Simulation summary

1. Mo2S3Se (space group Pmn21), sheet, 2 layers: PBE+D3(BJ) computed band-gap energy 1.05 eV [expt.: Mo2S3Se (alloy, P63/mmc): optical gap = 1.79 eV (1 layer, photoluminescence)]
2. BiInSb2Te6 (space group Cm): PBE+D3(BJ) formation energy -0.18 eV atom⁻¹
3. ordered Mg0.25Zn0.75O(11-20) surface (space group R3m), 8.1 Å thin film: SevenNet-l3i5 (machine-learned potential) surface formation energy 0.99 J m-2
4. pyrite-type RhSe2 (space group Pa-3): LDA DOS near EF (about ±0.4 eV) 0.652 states/eV per atom
5. Bi4Sb2Te9, neutral antisite Bi on the Sb sublattice (Bi_Sb) in a sheet, 30-atom supercell: r²SCAN electron affinity (EA) 4.33 eV
6. Nb3B2 (space group P4/mbm): PBE (remark: doubtful: it includes the strain energy of another functional's geometry) formation energy -0.69 eV atom⁻¹
7. Pt2Pd3(100) surface (space group C2/m), 4.0 Å thin film: WC (remark: doubtful: it includes the strain energy of another functional's geometry) surface formation energy 2.07 J m-2
8. CdHgS2 (space group R3m), (11-20) surface, 8.3 Å film: PBEsol surface formation energy 0.33 J m-2
9. ZnSnTe2 (space group P4/mmm): PET-MAD-S 1.6 (machine-learned potential) bulk modulus B0 47 GPa
10. Bi3SbSe6, neutral Se-site vacancy (V_Se) (site 2 of 6) in a sheet, 20-atom supercell: TPSS (remark: doubtful) E_vac − E_VBM 5.13 eV
11. NbWS4 (space group P-6m2), neutral S vacancy (next to 3 Nb), 24-atom cell: GFN1-xTB (tight binding) DOS near EF (about ±0.4 eV) 0.431 states/eV per atom
12. Li2AuP (space group P63/mmc), substitutional Mg on the Au site (Mg_Au), 25% Mg doping: r²SCAN DOS near EF (about ±0.4 eV) 0.121 states/eV per atom
13. IrAgSi2 (space group Pmn21): PBEsol DOS near EF (about ±0.4 eV) 0.352 states/eV per atom
14. Al2ScGaN4 (space group Cm): r²SCAN max. Γ phonon freq. (computed cell) 734.2 cm⁻¹
15. ordered Mg0.75Zn0.25S (space group P-43m): HSE06 (remark: doubtful: it includes the strain energy of another functional's geometry) energy of mixing ΔE_mix (reference states: ZnS and MgS, both in space group F-43m) 7.962 meV per atom
16. nitratine (NaNO3) (space group R-3c), Cl substituting for O, 4.17% Cl: HSE06@PBE (remark: doubtful) computed max. energy gap near EF 2.615 eV
17. CaAlAs (space group P3m1), neutral As vacancy, 27-atom cell: LAK DOS near EF (about ±0.4 eV) 0.183 states/eV per atom
18. HfZrSi2O8 (space group I-4), substitutional P on the O site (P_O) (site 1 of 2), 1 in every 16 substituted: SevenNet-0 (machine-learned potential) energy of substitution 7.78 eV
19. La2Ni2In(100) surface (space group P4/mbm), 11.3 Å thin film: LDA DOS near EF (about ±0.2 eV) 0.787 states/eV per atom
20. IrPtSi2(100) surface (space group Pmn21), 3.5 Å thin film: LDA DOS near EF (about ±0.4 eV) 0.601 states/eV per atom
21. WMoS3Te (space group P3m1), substitutional Sb on the W site (Sb_W), 1 in every 4 substituted: PET-OMat-S+D3(BJ) (machine-learned potential) energy of substitution 4.49 eV
22. Si5C (space group I-4m2): r²SCAN DOS near EF (about ±0.2 eV) 0.033 states/eV per atom
23. Ga2NAs (space group Pmn21): PBE formation energy -0.12 eV atom⁻¹
24. iron trigallide(100) surface (space group P42/mnm), 15.4 Å thin film: PET-OMat-S+D3(BJ) (machine-learned potential) surface formation energy 1.96 J m-2